Simulation summary

At the PBE0@PBE level, WMoS2Se2 in P3m1 (at 0.5 GPa) shows a theoretical electronic band gap of 1.8 eV. In experiments on WMoS2Se2 (alloy, P63/mmc), the optical gap is 1.74 eV (nanostructure, UV-Vis absorbance).
According to DFT-r2SCAN, RuHfBa2O6 in P4/mmm (biaxially strained by -1.6% in the (001) plane) (remark: not the ground state) has a strain along the (001) plane normal of 1.162 %.
At the DFT-PBEsol level, ZnSr2N2 in I4/mmm (biaxially strained by -1% in the (100) plane) (remark: without LO-TO splitting) shows a highest optical phonon frequency at Γ of 677 cm⁻¹.
According to HSE03, a free-standing 2D crystal of FeI2 (in-plane strain: -2.4%, biaxial) (remark: doubtful: this k-mesh is coarse for a metal) has a workfunction of 5.1 eV.
According to WC, SnGeSe2 in Pmn21 (-0.8% biaxial strain in the (010) plane) (remark: doubtful: the gap is so narrow that the bands may be inverted) has an electron effective mass of 0.21 m0.
At the PBE+U level, CoCu2O3 in P2_1/m shows an enthalpy of formation of -1.0 eV/atom.
At the optB88-vdW level, CoCdSe2 in R3m shows a net spin moment of 0.6 Bohr magnetons per atom.
At the DFT-HSE06 level, ScBiO3 in I4/mcm shows a theoretical minimum vertical band gap of 2.176 eV.
According to GFN1-xTB (tight binding), a free-standing 2D crystal of B2PN (uniaxial Δa/a0 = +1.6% at fixed transverse dimensions, with a the shortest lattice vector) has a directionally averaged hole effective mass (harmonic mean) of 0.328 m0, a strain energy Es of 4.789 meV atom⁻¹ and a uniaxial stress (tension positive) of 2.649 N/m.
According to DFT-PBE, HgTe in F-43m has an enthalpy of formation of -0.2 eV/atom. Experimentally, it has a formation enthalpy of -33.9 kJ/mol (298 K).
At the B3LYP level, InS in P6_3/mmc shows a theoretical electronic band gap of 1.9 eV. Measurements on InS (orthorhombic, Pnnm) find a band gap of 1.9 eV.
At the DFT-PBE level, NiPtPdFe in Pmmm shows a D(E) averaged from about 0.2 eV below to about 0.2 eV above EF of 0.876 states/eV per atom, a mean Fermi velocity ⟨vF⟩ of 3.114 10⁵ m/s, a spin polarisation near the Fermi level of -55.75 % and a maximum atom-resolved spin moment of 3.134 Bohr magnetons.